First-principles data

## dmitryivanovite (calcium monoaluminate)
DFT (r2SCAN) results
volume: 12 Å³ per atom
experimental value: volume = 12.76 Å³/atom (diffraction)

## GaAgLi3 [P21/m, No. 11]
DFT (r2SCAN) results
volume: 16 Å³ per atom

## Mg2Sn3O8 [P63mc]
hybrid DFT (HSE06) results
volume: 12 Å³ per atom

## silver orthosilicate [P42/n, No. 86]
DFT (PBEsol) results
volume: 14 Å³ per atom
experimental value: volume = 14.75 Å³/atom (diffraction)

## titanium tritelluride [P21/m, No. 11]
r2SCAN+rVV10 results
volume: 27 Å³ per atom

## NbMnCl6 [R-3, No. 148]
r2SCAN+U results
volume: 24 Å³ per atom

## CdZn3Te4 [P-43m]
r2SCAN+rVV10 results
volume: 30 Å³ per atom

## CdNi [Fd-3m, No. 227]
DFT (r2SCAN) results
volume: 15 Å³ per atom
experimental value: volume = 15.41 Å³/atom (293 K, diffraction)